NaZnSeH [R-3m] was studied in DFT (r2SCAN), where its lattice constant a equals 3.958 Å and its lattice constant c equals 32.30 Å.
IrCo₂Pt [P4/nmm] was studied in DFT (PBEsol), where its lattice constant a equals 3.709 Å, its lattice constant c equals 7.314 Å, its density equals 16.67 g/cm³, its mean distance to the nearest neighbour equals 2.534 Å and its shortest distance between two atoms equals 2.504 Å.
Within DFT (r2SCAN), PtPd₅P [P4/mmm] is found to have a lattice constant a of 3.901 Å, a lattice constant c of 6.931 Å, a density of 11.94 g/cm³, a mean distance to the nearest neighbour of 2.502 Å and a mean distance from P to its 8 nearest neighbours of 2.400 Å.
Ta₁₇RuC₉ [R3m] was studied in DFT (r2SCAN), where its lattice constant a equals 9.311 Å and its lattice constant c equals 14.74 Å.
ZrTiAs₂Te₂ [Imm2] was studied in DFT (r2SCAN), where its lattice constant a equals 3.669 Å, its lattice constant b equals 5.352 Å, its lattice constant c equals 13.27 Å, its density equals 6.935 g/cm³, its mean distance to the nearest neighbour equals 2.765 Å and its mean distance from Te to its 4 nearest neighbours equals 2.928 Å.
Within r²SCAN+D3(BJ), Ge on the S site in CdI2-type HfS₂ (12.5% Ge doping) is found to have a lattice constant a of 3.624 Å, a lattice constant c of 5.741 Å, a mean distance from the doped site to its 3 nearest neighbours of 2.758 Å and a change in volume per atom of -2.692 %.
Within DFT (r2SCAN), Hf on the Ti site in Ti₂ZnN [P6₃/mmc] (on 1 of 16 sublattice sites) is found to have a lattice constant a of 3.019 Å, a lattice constant c of 13.34 Å, a mean distance from the doped site to its 3 nearest neighbours of 2.189 Å and a change in volume per atom of 1.260 %.
Al on the Ge site in GeS₂ [I-42d] (10% Al doping) was studied in DFT (r2SCAN), where its lattice constant a equals 5.603 Å, its lattice constant c equals 9.160 Å, its mean distance from the doped site to its 4 nearest neighbours equals 2.259 Å and its change in volume per atom equals -1.080 %.
Within DFT (r2SCAN), RuNi₂Ga₃ [P4/mmm] is found to have a lattice constant a of 2.999 Å, a lattice constant c of 8.342 Å, a density of 9.461 g/cm³, a mean distance to the nearest neighbour of 2.525 Å and a shortest distance between two atoms of 2.497 Å.
Within DFT (r2SCAN), Pb on the Ge site (site 1 of 2) in BeCdGe₂P₄ [I-4] (on 1 of 10 sublattice sites) is found to have a lattice constant a of 5.476 Å, a lattice constant c of 10.79 Å, a mean distance from the doped site to its 4 nearest neighbours of 2.600 Å and a change in volume per atom of 1.710 %.
TiPtSe₂Te₂ [Cm] was studied in r²SCAN+rVV10, where its lattice constant a equals 13.85 Å, its lattice constant b equals 3.747 Å, its lattice constant c equals 6.312 Å, its density equals 7.432 g/cm³, its mean distance to the nearest neighbour equals 2.546 Å and its mean distance from Se to its 3 nearest neighbours equals 2.543 Å.
P on the S site (site 6 of 8) in Ta₂WVS₈ [P3m1] (on 1 of 24 sublattice sites) was studied in r²SCAN+D3(BJ), where its lattice constant a equals 3.260 Å, its lattice constant c equals 24.32 Å, its mean distance from the doped site to its 3 nearest neighbours equals 2.421 Å and its change in volume per atom equals 0.026 %.
Ca2ZrPbO6 [R3] was studied in hybrid DFT (HSE06), where its lattice constant a equals 5.685 Å and its lattice constant c equals 14.53 Å.
Within DFT (r2SCAN), Nb substituting for Zr (8-fold site) in Zr5Pt3 [P63/mcm] (1 in 20) is found to have a lattice constant a of 8.266 Å, a lattice constant c of 5.350 Å, a mean distance from the doped site to its 8 nearest neighbours of 2.801 Å and a change in volume per atom of -0.584 %.
Within hybrid DFT (HSE06), Pb2Cd2SnSe5 [R-3m] is found to have a lattice constant a of 4.217 Å, a lattice constant c of 51.28 Å, a density of 7.270 g/cm³, a mean distance to the nearest neighbour of 2.942 Å and a shortest distance between two atoms of 2.873 Å.
MnRh₂S₄ [I4₁/amd] was studied in DFT (r2SCAN), where its lattice constant a equals 7.079 Å and its lattice constant c equals 10.01 Å.
P substituting for Se (site 1 of 4) in Mg3Cd3Se4Te2 [P3m1] (1 in 16) was studied in DFT (r2SCAN), where its lattice constant a equals 4.360 Å, its lattice constant c equals 21.57 Å, its mean distance from the doped site to its 4 nearest neighbours equals 2.491 Å and its change in volume per atom equals -0.544 %.
Se on the As site (next to 4 In) in In₃AlAs₂Sb₂ [Pmm2] (on 1 of 8 sublattice sites) was studied in DFT (r2SCAN), where its lattice constant a equals 4.409 Å, its lattice constant b equals 4.447 Å, its lattice constant c equals 12.47 Å, its mean distance from the doped site to its 4 nearest neighbours equals 2.773 Å and its change in volume per atom equals 1.201 %.
Si on the P site in H₂MnPCO₆ [C2/m] (on 1 of 4 sublattice sites) was studied in DFT (r2SCAN), where its lattice constant a equals 6.018 Å, its lattice constant b equals 14.76 Å, its lattice constant c equals 5.522 Å, its mean distance from the doped site to its 4 nearest neighbours equals 1.629 Å and its change in volume per atom equals -1.082 %.
Within DFT (r2SCAN), Mo substituting for Al in Zr3AlC2 MAX phase [P63/mmc] (1 in 6) is found to have a lattice constant a of 3.322 Å, a lattice constant c of 19.83 Å, a mean distance from the doped site to its 12 nearest neighbours of 3.150 Å and a change in volume per atom of -1.308 %.
Bi substituting for Sb in Au7AgIn2Sb2 [C2/m] (1 in 4) was studied in DFT (r2SCAN), where its lattice constant a equals 5.710 Å, its lattice constant b equals 5.712 Å, its lattice constant c equals 16.80 Å, its mean distance from the doped site to its 5 nearest neighbours equals 2.855 Å and its change in volume per atom equals 0.961 %.
As on the Al site in CsCl-type CoAl (on 1 of 16 sublattice sites) was studied in DFT (PBEsol), where its lattice constant a equals 2.826 Å, its mean distance from the doped site to its 8 nearest neighbours equals 2.402 Å and its change in volume per atom equals 0.396 %.
Re on the Sn site in Ca₂SnO₄ [Pbam] (on 1 of 4 sublattice sites) was studied in DFT (r2SCAN), where its lattice constant a equals 5.729 Å, its lattice constant b equals 9.687 Å, its lattice constant c equals 3.260 Å, its mean distance from the doped site to its 6 nearest neighbours equals 2.067 Å and its change in volume per atom equals -0.722 %.
Within DFT (r2SCAN), Bi on the Nb site in cubic double perovskite Sr₂AlNbO₆ (on 1 of 4 sublattice sites) is found to have a lattice constant a of 7.824 Å, a mean distance from the doped site to its 6 nearest neighbours of 2.060 Å and a change in volume per atom of 1.407 %.
Re substituting for Mn in Mn2Fe2Co [I4/mmm] (1 in 10) was studied in DFT (PBEsol), where its lattice constant a equals 2.783 Å, its lattice constant c equals 14.27 Å, its mean distance from the doped site to its 14 nearest neighbours equals 2.619 Å and its change in volume per atom equals 1.848 %.
Sr4Cu15AgAs8 [Cm] was studied in DFT (r2SCAN), where its lattice constant a equals 15.24 Å, its lattice constant b equals 7.908 Å and its lattice constant c equals 10.83 Å.
In experiments on Ba2MnTe3 (Pnma), a = 9.72, b = 4.73, c = 18.98 Å (diffraction, on the paper's own axes). Ba₂MnTe₃ [Pnma] was studied in DFT (r2SCAN) (remark: not the ground state), where its lattice constant a equals 9.804 Å, its lattice constant b equals 4.777 Å and its lattice constant c equals 19.10 Å.
Within DFT (r2SCAN), Cl on the O site in antiperovskite Sr₃GeO [Pnma] (on 1 of 8 sublattice sites) is found to have a lattice constant a of 7.302 Å, a lattice constant b of 10.22 Å, a lattice constant c of 7.187 Å, a mean distance from the doped site to its 6 nearest neighbours of 2.852 Å and a change in volume per atom of 3.970 %.
Cd on the Mg site (12-fold site) in Mg₆ZnIn₂ [P-62m] (on 1 of 18 sublattice sites) was studied in DFT (r2SCAN), where its lattice constant a equals 8.097 Å, its lattice constant c equals 3.395 Å, its mean distance from the doped site to its 12 nearest neighbours equals 3.137 Å and its change in volume per atom equals -0.155 %.
MgRuNiAl [F-43m] was studied in DFT (r2SCAN), where its lattice constant a equals 5.951 Å.
Ba₂LuWO₆ [Fm-3m] was studied in DFT (r2SCAN), where its lattice constant a equals 8.324 Å, its density equals 8.401 g/cm³, its mean distance to the nearest neighbour equals 2.185 Å and its shortest distance between two atoms equals 1.967 Å.
Within r²SCAN+D3(BJ), Ga₇AlTe₃Se₅ [P3m1] is found to have a lattice constant a of 3.877 Å and a lattice constant c of 32.88 Å.